WSe2, sheet
functional: DFT-LDA
E_vac − E_VBM: 5.35 eV

Fe3Co5 [Amm2, no. 38]
functional: DFT (PBEsol)
N(E) within ~0.4 eV of EF: 1.298 states/eV per atom
DOS spin polarization near EF: -33.26 %
largest atomic spin magnetic moment: 2.469 μB

RhCuAl2 [Pmm2, no. 25], neutral rhodium vacancy (site 3 of 3), 24-atom cell, chemical potentials of the pure elements
functional: SCAN
remark: doubtful: it includes the strain energy of another functional's geometry
E_form: 2.53 eV

ZrTi3O8 [P2, no. 3], neutral native titanium interstitial, 24-atom cell, chemical potentials of the pure elements
functional: MACE-MPA-0 (machine-learned potential)
E_form: -0.27 eV

InScTe3 [Cm], sheet, 3 layers
functional: r2SCAN meta-GGA
remark: doubtful
work function Φ: 4.78 eV

rock-salt LiCl [Fm-3m], S substituting for Cl, 1 in 27
functional: r2SCAN meta-GGA
theoretical largest Eg near the Fermi energy: 6.202 eV
theoretical occupied-unoccupied gap: 0.000 eV
measured: undoped LiCl (Fm-3m): band gap 9.4 eV

ScSbSeTe2, sheet
functional: HSE06 hybrid DFT
theoretical band gap: 1.67 eV

BiSbSeTe2 [R3m, no. 160], 2D sheet, 1-layer
functional: PBE+D3(BJ)
effective mass of electrons: 0.10 m_e